First-principles data

crystal & symmetry & case & method & remark & result & experiment \\
\hline
cubic GaV$_4$S$_8$ & - & - & PBE & - & spin polarization around the Fermi energy -28.37 %; largest atomic spin magnetic moment 1.168 μB & GaV4S8 (rhombohedral lacunar spinel, R3m): ordered moment = 0.22 μB (for V, 1.5 K, powder neutron diffraction) \\
Ga2SSe & - & sheet & HSE06 & doubtful & CBM depth below vacuum 3.50 eV & - \\
WC-type niobium nitride(11$\bar{2}$0) surface & P$\bar{6}$m2 & 7.4 Å thick film & LDA & - & DOS near E$_F$ (about ±0.2 eV) 0.590 states/eV per atom & - \\
Bi$_2$Sr$_2$O$_4$BrCl & Amm2 & - & PBEsol & doubtful: it includes the strain energy of another functional's geometry & formation energy per atom -2.05 eV per atom & - \\
Ag$_3$CaLi$_2$ & P$\bar{3}$m1 & - & r2SCAN & - & bulk modulus B 41 GPa & - \\
Li2PdAl & F-43m & neutral Al vacancy, 64-atom cell, from the pure elements & PBEsol & doubtful & energy of formation 1.23 eV & - \\
tungsten trisulfide (WS$_3$) & P4/ncc & - & PET-OMat-S+D3(BJ) (machine-learned potential) & - & volume per atom 23.6 Å^3/atom & - \\
tantalum nitride (TaN) & P$\bar{6}$2m & (10$\bar{1}$0)-oriented surface, 16.6 Å thick film & revPBE & doubtful: it includes the strain energy of another functional's geometry & surface energy per unit area 2.51 J m-2 & - \\
K5SrCaP3 & I-4m2 & - & PBE & - & transverse wave speed c$_T$ in a polycrystalline solid 2.463 km s⁻¹; θ$_D$ from the mean sound velocity 253.3 K & - \\
Pt$_5$NiFe$_2$ & I4/mmm & - & BLYP & doubtful: it includes the strain energy of another functional's geometry & enthalpy of mixing ΔH$_{mix}$ from the Pm$\bar{3}$m end members FeNi$_3$ and FePt$_3$ -15.54 meV atom⁻¹ & - \\
TiSSe & P63mc & - & PET-OMAD-S (machine-learned potential) & doubtful: it includes the strain energy of another functional's geometry & formation energy per atom -1.25 eV per atom & - \\
Td-tungsten ditelluride & - & nanosheet, 1 layer thick & r2SCAN & - & DOS near E$_F$ (about ±0.2 eV) 0.132 states/eV per atom & - \\